Computed values

Crystal  Space group  Case  measured  Functional  Volume [Å³ per atom]
Sn2HfGeN4  Cm  -  -  PET-OMat-S (machine-learned potential)  16
Si2 Sn1  I-4m2, #119  -  -  PBE  25
Cu1 Li1 S1  P-42m, #111  -  -  PET-OMat-S (machine-learned potential)  14
cubic lanthanum(III) oxide  Ia-3, #206  ε_biax = +2.4% in the (111) plane  unstrained La2O3 (Ia-3): volume = 18.62 Å³/atom (diffraction)  r2SCAN  19
CuPt-ordered In0.5Ga0.5P  -  -  -  CHGNet 0.3.0 (machine-learned potential)  23
CuInI4  P-3m1  -  -  LDA  30
HfZr4CN4  R-3m  +2% biaxial strain in the (11-20) plane  -  LDA  12
Ge1 Pd1 Pt1 Si1  Pm, #6  7.5 GPa  -  PET-OMAD-S (machine-learned potential)  15
trigonal tellurium  P3121, #152  -  volume = 33.94 Å³/atom (diffraction)  PET-MAD-S 1.6+D3(BJ) (machine-learned potential)  35
O5 Sb1 Ta1  Cmmm, #65  20 GPa  -  PBE  16
In2GaPAs2  Imm2  +0.5% biaxial strain in the (100) plane  -  PBE  27
tetragonal lead titanium oxide  P4mm, #99  ε_biax = +1% in the (110) plane  unstrained PbTiO3 (P4mm): volume = 12.62 Å³/atom (298 K, diffraction)  PBEsol  13